Calculated properties

Compound; Symmetry; Case; Theory; Calculated band gap [eV]; experimental value
zinc-blende BeSe; F-43m; -; DSH+SOC; 3.82; band gap 4.2 eV
C49 ZrSi2; -; -; hybrid DFT (HSE06); 0.00; band gap 0 eV (metallic, no gap)
Mg3Zn2O5; No. 139; at 3 GPa; hybrid DFT (HSE06); 4.11; -
Sc3AsS2Se4; No. 8; +1.5% uniaxial strain along [010]; DFT (LDA); 0.82; -
ScPdGa; Cmcm; -; WC; 0.00; -
ZrNiSb; No. 186; on the lattice of TiNiSb; vdW-DF3-opt2; 0.00; -
Ga7P5As2; No. 160; -; hybrid DFT (HSE06); 1.89; -
Bi2InSbSe6; No. 6; -; rVV10; 0.33; -
SnSi5As8; No. 6; -; DFT (r2SCAN); 0.00; -
MgZn2O3; I-4m2; at 2 GPa; hybrid DFT (HSE06); 3.08; MgZn2O3 (alloy, P63mc): band gap 3.99 eV (film, optical transmission)
MgBi2Te4; No. 166; +2.4% shear strain between [0001] and [1-100]; HSE06+D3(BJ); 0.91; -
MgNbVO2F8; No. 8; +1.2% uniaxial strain along [100]; DD-PBE0; 7.63; -
RuCuP; No. 216; -; MS0; 0.00; -
GeSi7; No. 8; -; M06-2X; 2.92; -
Li5CuO4; No. 12; -; HSE12s; 3.07; -
monoclinic BaCO3; -; at 12 GPa; DFT (PBEsol); 4.66; -
Ca2Fe2Ge2C; C2/m; -; HSE12s; 0.00; -
VWAgPt; No. 47; -; rev-vdW-DF2; 0.00; -
CaCdPH; No. 166; on the lattice of CaZnPH; SOGGA11; 0.48; -
AlS; No. 194; at 6 GPa; HSE06+D3; 1.86; -
NbNi4Ga; No. 12; -2% biaxial strain in the (010) plane; DFT (LDA); 0.00; -
PbCdSn2Se4; No. 10; -0.8% biaxial strain in the (001) plane; BEEF-vdW; 0.00; -
Li3Cl2At; No. 44; -; hybrid DFT (HSE06); 4.17; -
Ba2Cu2STeSe; Cm; -; M06-2X; 4.07; -
V2MoP3; No. 155; -; LAK; 0.00; -
MgSc2Pd3; No. 123; -; mBEEF; 0.00; -
Ag6AsPS8; No. 6; -2.4% uniaxial strain along [100]; DD-PBE0; 1.79; -
Y6Pt3Al2Ga; No. 5; -; optB86b-vdW; 0.00; -
orthorhombic PtSi; No. 62; +4.5% shear strain between [010] and [100]; hybrid DFT (HSE06); 0.00; unstrained PtSi (B31, Pnma): band gap 0 eV (a metal, no gap)
InGa5As6; No. 156; -; hybrid DFT (HSE06); 0.84; -
HfRu2TiO8; Cmm2; on the lattice of HfZr2TiO8; hybrid DFT (HSE06); 0.00; -
B19 VPt; No. 51; +1.6% uniaxial strain along [010], other dimensions held; hybrid DFT (HSE06); 0.00; -